Simulation summary

Calculations on Cd3Be2STe4 (Cm, monoclinic) (+1.5% shear strain between [010] and [100]) with hybrid DFT (HSE06) yield a calculated Eg of 1.99 eV.
With PBEsol+DMFT, we obtain for TaNi3Ge2 (P63/mmc, hexagonal) a calculated Eg of 0.00 eV.
With DFT (PBEsol), we obtain for Fe3Cd (Pm-3n) a calculated Eg of 0.00 eV.
With AM05, we obtain for LaIr2AsSi (I4mm) a calculated Eg of 0.00 eV.
Calculations on C4H9NO4Se (Pc, monoclinic) (at 4 GPa) with HISS yield a calculated Eg of 5.51 eV.
Calculations on BiSeCl (P21/m) with PBE0 yield a calculated Eg of 2.44 eV.
With hybrid DFT (HSE06), we obtain for SiS2 (I-42d) (at 6 GPa) a calculated Eg of 3.36 eV.
Calculations on C8H26Al2N4 (P-1, triclinic) (at 4.5 GPa) with rVV10 yield a calculated Eg of 3.69 eV.
Calculations on SiC (P63/mmc, hexagonal) with GW (G0W0 from r2SCAN) yield a calculated Eg of 1.76 eV. When SiC (α (mainly 6H), P63mc) is measured, the band gap is 2.86 eV (298 K).
With HISS, we obtain for MnPtCu2 (P4/mmm) (at 10 GPa) a calculated Eg of 0.00 eV.
Calculations on HgMg4Te5 (R3m, rhombohedral) with r2SCAN+rVV10 yield a calculated Eg of 1.13 eV.
Calculations on Mg4Pd3In (P4/mmm, tetragonal) with SCAN+rVV10 yield a calculated Eg of 0.00 eV.
With DFT (r2SCAN), we obtain for Ti8MoWIr6 (I4/mmm, tetragonal) a calculated Eg of 0.00 eV.
Calculations on ZrSeS4 (P2/m) with TASK yield a calculated Eg of 1.37 eV.
Calculations on InGa3Al3As7 (R3m, rhombohedral) with hybrid DFT (HSE06) yield a calculated Eg of 1.19 eV.
With DD-r2SCANH, we obtain for InTeO3H (P-1, triclinic) a calculated Eg of 3.67 eV.
Calculations on AsSe (Cmc21, orthorhombic) (at 4.5 GPa) with PBEsol+D3 yield a calculated Eg of 0.00 eV. When AsSe (amorphous) at ambient pressure is measured, the optical gap is 2.0 eV (approximate).
With DD-r2SCANH, we obtain for SrTaBiO6 (P312) a calculated Eg of 3.86 eV.
With HSE12, we obtain for Mn6C2O (P42/mnm, tetragonal) a calculated Eg of 0.00 eV.
With BEEF-vdW, we obtain for Ta11W (Cmmm) (+4.5% biaxial strain in the (001) plane, other dimensions held) a calculated Eg of 0.00 eV.
Calculations on K3In2Br5 (I4/mmm, tetragonal) (-3.6% biaxial strain in the (100) plane) with evGW@r2SCAN yield a calculated Eg of 3.06 eV.
Calculations on Ge6SSe4Te (Cm) with MN12-SX yield a calculated Eg of 1.14 eV.
With B3PW91, we obtain for brookite (TiO2) (+1.5% uniaxial strain along [100], other dimensions held) a calculated Eg of 4.02 eV. When unstrained TiO2 (brookite, Pbca) is measured, the band gap is 3.0 eV.
Calculations on CeBr3 (P63/m, hexagonal) with PBEsol+SOC (remark: doubtful: the gap is so narrow that the bands may be crossed or inverted) yield a calculated Eg of 0.04 eV. As measured, CeBr3 (P63/m) has an optical gap of 3.6 eV (film, lowest absorption peak).